DFT results

In experiments on HgTe (zinc blende, F-43m), the highest zone-centre phonon is 116 cm⁻¹ (film, 1.5 K, resonant Raman scattering). cubic HgTe (F-43m, cubic) was studied in DFT-LDA (remark: without LO-TO splitting), where its highest zone-center phonon frequency equals 116 cm-1.
orthorhombic LiLaCdAs2 (Pmmm, orthorhombic) (at p = 5 GPa) was studied in GGA-PBEsol, where its density of states within about 0.2 eV of the Fermi level equals 0.258 states/eV per atom.
Within GGA-PBEsol, GeZn2O3 (P63mc) is found to have a volume of 13.1 Å³/atom.
Experiment gives Si0.5Ge0.5 (alloy, amorphous) an optical gap of 1.45 eV (film, hydrogenated a-Si,Ge:H, about 50 at.% Ge, glow discharge, Tauc plot). Within HSE06@PBE, zinc-blende Si0.5Ge0.5 (at p = 2 GPa) is found to have a calculated band gap of 1.05 eV.
Measurements on ZrTiO4 (orthorhombic alpha-PbO2 type, disordered, Pbcn) find a formation enthalpy of -2015 kJ/mol (powder, 298 K, oxide-melt solution calorimetry with tabulated oxide enthalpies). Within GGA-PBEsol, monoclinic ordered Zr0.5Ti0.5O2 (P2/c, monoclinic) (remark: doubtful: it includes the strain energy of another functional's geometry) is found to have a formation energy of -3.28 eV/atom.
tetragonal ordered Mg0.8Cd0.2O (I4/m, tetragonal) was studied in PBE+D3(BJ), where its mean electron effective mass equals 0.29 m_e.
rhombohedral perovskite LaAlO3 (+3% (0001) biaxial strain, out-of-plane dimension fixed) was studied in DFT-LDA, where its hole mass (harmonic mean over directions) equals 1.049 m_e, its energy relative to the unstrained cell equals 27.43 meV/atom and its mean in-plane stress, positive in tension equals 13.48 GPa.
tetragonal TiWAl6 (P4/mmm, tetragonal) was studied in PET-OMat-S (machine-learned potential), where its shear modulus (Hill average) equals 80.65 GPa, its Young's modulus (Hill average) equals 198.0 GPa, its elastic constant C11 equals 187.7 GPa, its elastic constant C12 equals 110.7 GPa, its elastic constant C13 equals 60.02 GPa and its elastic constant C33 equals 254.7 GPa.
Within GGA-PBEsol, cubic TiSi5N8 (F-43m, cubic) (remark: doubtful) is found to have a mean electron effective mass of 1.43 m_e.
Within rigid-ion Morse (force field), trigonal ordered Mg2Ge0.5Si0.5O4 (P3m1, trigonal) (+1.5% (0001) biaxial strain) is found to have an energy relative to the unstrained cell of 2.955 meV/atom and a mean in-plane stress, positive in tension of 2.744 GPa.
Within HSE03, rhombohedral ZrSn3S8 (R-3m, rhombohedral) (under uniaxial strain of +1.6% in the [0001] direction, other dimensions fixed) is found to have a calculated smallest direct gap of 1.349 eV.
Within LAK, cubic AuAg3 (Pm-3m, cubic) (in the unit cell of AuZn3) (remark: doubtful) is found to have a mean Fermi velocity of 12.07 10⁵ m/s.
A two-dimensional structure of ordered GaTe0.25Se0.25S0.5 (biaxial in-plane strain ε = +4%) was studied in GGA-PBEsol, where its calculated smallest direct gap equals 1.356 eV.
Within GGA-PBE, a two-dimensional structure of Bi2Se3 is found to have an ionization energy of 6.00 eV.
orthorhombic Bi2Ga2Al2S9 (Pbam, orthorhombic) was studied in GGA-PBE, where its calculated band gap equals 1.25 eV.
orthorhombic RbOH (Cmcm, orthorhombic) (+2% (001) biaxial strain) was studied in GGA-PBE, where its mean electron effective mass equals 0.49 m_e.